At the DFT-PBE level, D022 TaAl3 (I4/mmm) (at 9 GPa) shows an electronic DOS in a window of about ±0.2 eV centered on the Fermi energy of 0.146 states/eV per atom. At the DFT (r2SCAN) level, WMoN2 (Pmm2) shows an electronic DOS in a window of about ±0.2 eV centered on the Fermi energy of 0.507 states/eV per atom and an average Fermi velocity of 5.588 10⁵ m/s. At the DFT (r2SCAN) level, rock-salt titanium carbide shows an electronic DOS in a window of about ±0.2 eV centered on the Fermi energy of 0.129 states/eV per atom, a Drude plasma energy ħω_p averaged over directions of 3.822 eV and a directionally averaged resistivity–mean free path product of 23.38 10⁻¹⁶ Ω m². According to LAK, Al4PN3 (R3m) has an electronic DOS in a window of about ±0.2 eV centered on the Fermi energy of 0.078 states/eV per atom. At the DFT-PBE level, CaSn2Sb2 (P-3m1) (in the CaZn2Sb2 lattice) shows an electronic DOS in a window of about ±0.2 eV centered on the Fermi energy of 0.487 states/eV per atom. At the DFT (r2SCAN) level, L12 ScPd3 (Pm-3m) shows an electronic DOS in a window of about ±0.2 eV centered on the Fermi energy of 0.617 states/eV per atom and an average Fermi velocity of 3.995 10⁵ m/s. At the WC level, AgAl3 (Cmmm) shows an electronic DOS in a window of about ±0.2 eV centered on the Fermi energy of 0.353 states/eV per atom and an average Fermi velocity of 10.72 10⁵ m/s. According to DFT (r2SCAN), In2NP (R3m) has an electronic DOS in a window of about ±0.2 eV centered on the Fermi energy of 0.095 states/eV per atom. At the optB88-vdW level, TaRhCo2 (P4/mmm) shows an electronic DOS in a window of about ±0.2 eV centered on the Fermi energy of 0.856 states/eV per atom and an average Fermi velocity of 3.074 10⁵ m/s. According to MS2, hexagonal close-packed zinc has an electronic DOS in a window of about ±0.2 eV centered on the Fermi energy of 0.185 states/eV per atom and an average Fermi velocity of 14.93 10⁵ m/s. According to rev-vdW-DF2, NiAs-type SnCu has an electronic DOS in a window of about ±0.2 eV centered on the Fermi energy of 0.473 states/eV per atom. At the DFT-PBE level, gamma-titanium aluminide (P4/mmm) shows an electronic DOS in a window of about ±0.2 eV centered on the Fermi energy of 0.909 states/eV per atom, an average Fermi velocity of 3.684 10⁵ m/s, a Drude plasma energy ħω_p averaged over directions of 4.824 eV, an intraband plasma frequency ω_p (E ∥ ab) of 4.996 eV, an ω_p ∥ c of 4.461 eV and a directionally averaged resistivity–mean free path product of 8.860 10⁻¹⁶ Ω m². At the RPBE level, copper shows an electronic DOS in a window of about ±0.2 eV centered on the Fermi energy of 0.299 states/eV per atom, an average Fermi velocity of 11.19 10⁵ m/s, a Drude plasma energy ħω_p averaged over directions of 8.949 eV and a directionally averaged resistivity–mean free path product of 6.928 10⁻¹⁶ Ω m². In the lab, it shows a plasma energy of 8.7 eV (Drude fit with constant interband permittivity). At the r2SCAN+SOC level, HfNbTiN3 (I4mm) (in the HfZrTiN3 lattice) shows an electronic DOS in a window of about ±0.2 eV centered on the Fermi energy of 0.341 states/eV per atom. According to WC, HgAl2C2 (P-3m1) has an electronic DOS in a window of about ±0.2 eV centered on the Fermi energy of 0.172 states/eV per atom. At the DFT (LDA) level, AlB2-type yttrium diboride (at p = 6 GPa) shows an electronic DOS in a window of about ±0.2 eV centered on the Fermi energy of 0.336 states/eV per atom and an average Fermi velocity of 5.852 10⁵ m/s. At the revPBE level, body-centered cubic tantalum shows an electronic DOS in a window of about ±0.2 eV centered on the Fermi energy of 1.301 states/eV per atom and an average Fermi velocity of 6.109 10⁵ m/s. At the LAK level, WZrTi2N2 (Amm2) (in the HfZrTi2N2 lattice) shows an electronic DOS in a window of about ±0.2 eV centered on the Fermi energy of 0.534 states/eV per atom. According to DFT-PBEsol, antiperovskite Sc3InN (Pm-3m) has an electronic DOS in a window of about ±0.2 eV centered on the Fermi energy of 0.459 states/eV per atom, a Drude plasma energy ħω_p averaged over directions of 2.965 eV and a directionally averaged resistivity–mean free path product of 19.87 10⁻¹⁶ Ω m². According to DFT-PBE, face-centered cubic titanium has an electronic DOS in a window of about ±0.2 eV centered on the Fermi energy of 1.728 states/eV per atom, an average Fermi velocity of 3.375 10⁵ m/s, a Drude plasma energy ħω_p averaged over directions of 5.758 eV and a directionally averaged resistivity–mean free path product of 5.490 10⁻¹⁶ Ω m². As measured, Ti (P63/mmc) has a plasma energy of 2.52 eV (Drude fit by eye to infrared optical constants). At the DFT (r2SCAN) level, Mo2RhCu (P4mm) shows an electronic DOS in a window of about ±0.2 eV centered on the Fermi energy of 1.171 states/eV per atom and an average Fermi velocity of 2.373 10⁵ m/s. According to BLYP, platinum ([110]–[001] shear strain: +3.6%) has an electronic DOS in a window of about ±0.2 eV centered on the Fermi energy of 2.018 states/eV per atom, an average Fermi velocity of 3.694 10⁵ m/s, a Drude plasma energy ħω_p averaged over directions of 7.911 eV, a directionally averaged resistivity–mean free path product of 3.967 10⁻¹⁶ Ω m², an E_strain of 2.341 meV/atom and a tangential stress of 1.383 GPa. In experiments on unstrained Pt (Fm-3m), the plasma energy is 5.15 eV (Drude fit by eye to infrared optical constants). According to DFT (LDA), epsilon-TiH2 (I4/mmm) has an electronic DOS in a window of about ±0.2 eV centered on the Fermi energy of 0.390 states/eV per atom, a Drude plasma energy ħω_p averaged over directions of 3.164 eV, an intraband plasma frequency ω_p (E ∥ ab) of 3.135 eV, an ω_p ∥ c of 3.219 eV, a directionally averaged resistivity–mean free path product of 14.90 10⁻¹⁶ Ω m² and a basal-plane resistivity scaling figure of merit (ρ_0λ) of 15.18 10⁻¹⁶ Ω m². At the DFT (LDA) level, bcc tin (Im-3m) shows an electronic DOS in a window of about ±0.2 eV centered on the Fermi energy of 0.561 states/eV per atom, an average Fermi velocity of 15.19 10⁵ m/s and a ΔE vs. the cubic diamond phase of 49.40 meV/atom. According to DFT (LDA), B2 rhodium aluminide has an electronic DOS in a window of about ±0.2 eV centered on the Fermi energy of 0.292 states/eV per atom and an average Fermi velocity of 5.457 10⁵ m/s. At the DFT-PBEsol level, TaMo2 (I4/mmm) shows an electronic DOS in a window of about ±0.2 eV centered on the Fermi energy of 0.429 states/eV per atom, an average Fermi velocity of 7.964 10⁵ m/s, a Drude plasma energy ħω_p averaged over directions of 7.183 eV, an intraband plasma frequency ω_p (E ∥ ab) of 7.395 eV, an ω_p ∥ c of 6.739 eV and a directionally averaged resistivity–mean free path product of 8.675 10⁻¹⁶ Ω m². At the DFT-PBEsol level, dibarium nitride (R-3m) (+1% (0001) biaxial strain) shows an electronic DOS in a window of about ±0.2 eV centered on the Fermi energy of 0.660 states/eV per atom, an average Fermi velocity of 2.768 10⁵ m/s, a Drude plasma energy ħω_p averaged over directions of 2.186 eV, an intraband plasma frequency ω_p (E ∥ ab) of 2.563 eV, an ω_p ∥ c of 1.094 eV and a directionally averaged resistivity–mean free path product of 30.43 10⁻¹⁶ Ω m². At the DFT (r2SCAN) level, NaAlSi (P4/nmm) shows an electronic DOS in a window of about ±0.2 eV centered on the Fermi energy of 0.097 states/eV per atom. At the revTPSS level, IrPtAl2 (P4/mmm) shows an electronic DOS in a window of about ±0.2 eV centered on the Fermi energy of 0.227 states/eV per atom, an average Fermi velocity of 9.006 10⁵ m/s, a Drude plasma energy ħω_p averaged over directions of 6.399 eV, an intraband plasma frequency ω_p (E ∥ ab) of 5.153 eV, an ω_p ∥ c of 8.351 eV and a directionally averaged resistivity–mean free path product of 12.70 10⁻¹⁶ Ω m². At the DFT-PBEsol level, CsHgBr3 (Pm-3m) (remark: doubtful) shows an electronic DOS in a window of about ±0.2 eV centered on the Fermi energy of 0.155 states/eV per atom. At the AM05 level, Ti2AlN MAX phase (-3% (0001) biaxial strain) shows an electronic DOS in a window of about ±0.2 eV centered on the Fermi energy of 0.442 states/eV per atom, an E_strain of 27.89 meV/atom and an average in-plane stress (tensile positive) of -12.10 GPa. At the rSCAN level, ScAg2 (I4/mmm) shows an electronic DOS in a window of about ±0.2 eV centered on the Fermi energy of 0.365 states/eV per atom and an average Fermi velocity of 5.478 10⁵ m/s.